DFT results

formula  space group  case  method  remark  result  measured
ordered Ge1.5Si1.5N4  R3, #146  point defect v_N (q = 0) (next to 3 Ge), 28-atom cell  PBEsol  -  average outward displacement of the defect's nearest neighbors -0.135 Å; maximum host-atom displacement Δr_max 0.135 Å  -
rhombohedral GeSe  R3m  sheet, 1 layer  HSE06  -  calculated electronic band gap 3.03 eV  GeSe (Pnma): band gap 1.26 eV (nanostructure, 4 layers, diffuse reflectance)
GeSi9  I-4m2  -  LDA  -  calculated maximum gap around the Fermi energy 0.415 eV; calculated energy of the lowest unoccupied state relative to the highest occupied state 0.415 eV  -
tetragonal strontium molybdate (001)  -  6.1 Å film  PBE  -  surface energy 0.36 J/m^2  -
B1 tantalum monocarbide (001)  -  9.0 Å film  WC  doubtful: it includes the strain energy of another functional's geometry  surface energy 1.83 J/m^2  TaC (phase not stated): mean surface energy 1.29 J/m² (1373 K)
Fe2MnNi7Pt2  Pmm2, #25  point defect Cu_Fe (next to 12 Ni), 25% Cu  PBE  -  DOS near E_F (about ±0.4 eV) 0.891 states/eV per atom; spin polarisation of the electronic states near the Fermi level -36.95 %; net spin magnetisation per cell 25.51 μB; max. atomic spin moment m_s 3.430 μB  -
Ta6Mo  C2/m  -  PET-OMAD-S (machine-learned potential)  -  heat of formation -0.06 eV atom⁻¹  -
Si4Ge3C  P-43m  neutral Ge vacancy, 32-atom cell, from the pure elements  LDA  doubtful: it includes the strain energy of another functional's geometry  E_form 2.34 eV  -
VSnS4  P2/m  -  vdW-DF-cx  -  DOS near E_F (about ±0.2 eV) 0.440 states/eV per atom; spin polarisation of the electronic states near the Fermi level 49.16 %; max. atomic spin moment m_s 0.769 μB  -
Ir7Sc4Si6  Im-3m, #229  point defect v_Ir (q = 0) (6-fold site), 34-atom cell  r2SCAN  -  average outward displacement of the defect's nearest neighbors 0.098 Å; maximum host-atom displacement Δr_max 0.098 Å  -
IMgScSe2  I-4m2, #119  -  PBEsol  -  m_h* (harmonic average over directions) 1.210 m_0; modulus of rigidity (Hill average) 12.46 GPa; polycrystalline Young's modulus (Hill) 34.15 GPa; second-order elastic constant C11 53.16 GPa; second-order elastic constant C12 29.36 GPa  -
W2Se3S  Cm  -  PBE+D3(BJ)  -  average high-frequency dielectric constant 12.86; zero-frequency electronic refractive index (directional average) 3.586  -
AlCNbTi  P-6m2, #187  -  LDA  -  DOS near E_F (about ±0.2 eV) 0.356 states/eV per atom  -
MgO6Zn5  R3, #146  point defect v_Zn (q = 0) (site 1 of 3), 24-atom cell  PBE  -  calculated maximum gap around the Fermi energy 1.304 eV; calculated energy of the lowest unoccupied state relative to the highest occupied state 0.000 eV  -
3R-tungsten disulphide  -  2D form, 4 layers  optB88-vdW  doubtful  valence band maximum below the vacuum level 5.27 eV  WS2 (R3m): ionisation energy 5.74 eV (film, 1 layer)
pyrite-type RuS2  Pa-3  neutral Ru vacancy, 24-atom cell, Ru-rich  PBEsol  -  E_form 3.70 eV  -
Mo2O12TeW  P4, #75  -  RPBE  doubtful  m_h* (harmonic average over directions) 3.350 m_0  -
AgSe2Y  P3m1, #156  -  LDA  -  V/N 24.5 A^3/atom  -
Al2GaInN4  P-42m, #111  point defect Zn_Ga, 1 in 4  SevenNet-0 (machine-learned potential)  -  ΔE_sub 1.59 eV  -
ordered NiGe0.5Si0.5 (100)  P21, #4  4.7 Å film  revPBE  -  calculated electronic band gap 0.00 eV  -
CdAl2O4  I41/amd  In substituting for Cd, 1 in 4  PBE  doubtful  net spin magnetisation per cell 0.115 μB; max. atomic spin moment m_s 0.023 μB  -
Ga8LaNa (010)  C2/m, #12  6.6 Å film  PBE  -  nearest-neighbor distance averaged over all atoms 2.771 Å; z_max − z_min of the slab's atomic positions 4.797 Å; shortest interatomic contact 2.617 Å  -
beta′-MoO3  P21/c  neutral Mo vacancy (site 1 of 2), 32-atom cell, Mo-rich  r2SCAN  doubtful: it includes the strain energy of another functional's geometry  E_form 11.52 eV  -
Bi2GeSe4  R3m, #160  2D form, 1 layer  r²SCAN+rVV10  doubtful  EA 4.76 eV  -